DFT results

| Crystal | Symmetry | Case | Functional | Remark | Calculated band gap [eV] | lab value |
|---|---|---|---|---|---|---|
| tetragonal SnGeSi₄ | I4̄m2 | +4.5% biaxial strain in the (001) plane | TASK | doubtful: so small a gap may close between the k-points | 0.06 | - |
| AlBAs2 | P-4m2 | +1% biaxial strain in the (001) plane | GW (G₀W₀@PBE) | - | 1.26 | - |
| tetragonal KLiS | P4/nmm | - | PBEsol | - | 3.14 | - |
| MgGeN2 | P3m1 | - | HSE06 | - | 1.43 | MgGeN2 (Pna21): band gap = 4.28 eV (film, optical transmittance) |